| Formula | Symmetry | System | Method | Average volume per atom [Å³/atom] | experiment |
|---|---|---|---|---|---|
| orthorhombic K2Co2O5 | Cmce | - | r2SCAN+U | 18.7 | - |
| triclinic Ag4Fe5O10 | P-1 | - | r2SCAN+U | 12.9 | - |
| Si3BN5 | C2/m | - | r2SCAN | 10.4 | - |
| PdSn3 | Cmce | - | PBE | 23.7 | volume 22.45 Å³/atom (diffraction) |
| cubic Ra2ScTaO6 | Fm-3m | - | r2SCAN | 14.5 | - |
| monoclinic Cs2SrPbSn3 | P21/m | - | r2SCAN | 43.5 | - |
| CaLa2S4 | I-42d | - | r2SCAN | 23.6 | - |
| tetragonal ZrTiAsH | P4/nmm | - | r2SCAN | 14.0 | - |
| tetragonal KLiF2 | I-42d | - | r2SCAN | 13.8 | - |
| monoclinic CrSn2 | C2/c | without spin polarization | PBE | 19.6 | CrSn2 (Fddd): volume 19.60 Å³/atom (diffraction) |
| trigonal AgBiTe2 | P3m1 | - | rev-vdW-DF2 | 32.9 | AgBiTe2 (P-3m1): volume 29.89 Å³/atom (diffraction) |
| orthorhombic Rb2NiSb2 | Cmcm | - | r2SCAN+rVV10 | 33.2 | - |
| orthorhombic La5CoSi2 | Fmmm | - | r2SCAN | 27.7 | - |
| orthorhombic ScHS2 | Cmc21 | - | vdW-DF3-opt2 | 19.3 | - |
| Fr2CdSnPo4 | Fddd | - | r2SCAN+rVV10 | 44.8 | - |
| orthorhombic GdPt | Pnma | - | r2SCAN | 22.6 | volume 22.25 Å³/atom (diffraction) |